Calculated properties

[DFT-HSE06] KAcO2 (space group R-3m): theoretical smallest direct band-gap energy E_g,dir = 5.04 eV, theoretical E_gap with SO coupling = 4.29 eV, theoretical minimum vertical band gap in the presence of SOC = 4.83 eV
[DFT-HSE06] trigonal Ba₃As₂ (barium arsenide) (space group P3̄m1): theoretical smallest direct band-gap energy E_g,dir = 0.99 eV, theoretical E_gap with SO coupling = 0.74 eV
[DFT-HSE06] monoclinic C₁₀H₈B₂N₄F₄ (space group C2/m): theoretical smallest direct band-gap energy E_g,dir = 2.23 eV, theoretical E_gap with SO coupling = 2.23 eV
[DFT-r2SCAN] trigonal BaYPuO₆ (space group P3̄1c): theoretical smallest direct band-gap energy E_g,dir = 2.09 eV, theoretical E_gap with SO coupling = 1.63 eV
[r2SCAN+rVV10] C7H4CuNS2 (space group I-4): theoretical smallest direct band-gap energy E_g,dir = 2.26 eV
[DFT-HSE06] Ba3Al3P5 (space group R-3c): theoretical smallest direct band-gap energy E_g,dir = 2.20 eV, theoretical E_gap with SO coupling = 2.12 eV
[r2SCAN+rVV10] La3YSe6 (space group R-3): theoretical smallest direct band-gap energy E_g,dir = 2.70 eV
[r2SCAN+rVV10] RbMnScTe3 (space group Cmcm): theoretical smallest direct band-gap energy E_g,dir = 1.34 eV, theoretical E_gap with SO coupling = 1.17 eV
[r2SCAN+rVV10] Rb5PTe (space group P4/mmm): theoretical smallest direct band-gap energy E_g,dir = 0.66 eV, theoretical E_gap with SO coupling = 0.45 eV
[DFT-HSE06] Bi2Se3 (space group P-3m1): theoretical smallest direct band-gap energy E_g,dir = 0.94 eV, theoretical E_gap with SO coupling = 0.23 eV, theoretical minimum vertical band gap in the presence of SOC = 0.23 eV [experimental value: Bi2Se3 (R-3m): optical gap 0.29 eV (295 K, onset of interband absorption in infrared transmittance); Bi2Se3 (tetradymite, R-3m): band gap 0.27 eV (298 K)]
[DFT-HSE06] cubic Ca₄P₂Se (space group Fd3̄m): theoretical smallest direct band-gap energy E_g,dir = 2.00 eV, theoretical E_gap with SO coupling = 2.00 eV
[DFT-HSE06] monoclinic Na₃LaU₂N₆ (space group C2/m): theoretical smallest direct band-gap energy E_g,dir = 2.33 eV, theoretical E_gap with SO coupling = 1.99 eV, theoretical minimum vertical band gap in the presence of SOC = 2.10 eV
[DFT-HSE06] Li2CeTmSe4 (space group P2/m) (remark: 4f levels left out): theoretical smallest direct band-gap energy E_g,dir = 2.41 eV
[DFT-HSE06] monoclinic Cu₂C₅NH₄SBr (space group Pc): theoretical smallest direct band-gap energy E_g,dir = 3.06 eV, theoretical E_gap with SO coupling = 2.61 eV
[DFT-HSE06] FeCrTeO6 (space group P42nm): theoretical smallest direct band-gap energy E_g,dir = 2.84 eV, theoretical E_gap with SO coupling = 2.84 eV
[DFT-r2SCAN] monoclinic Rb₂YBiO₄ (space group P2/m): theoretical smallest direct band-gap energy E_g,dir = 2.77 eV, theoretical E_gap with SO coupling = 1.96 eV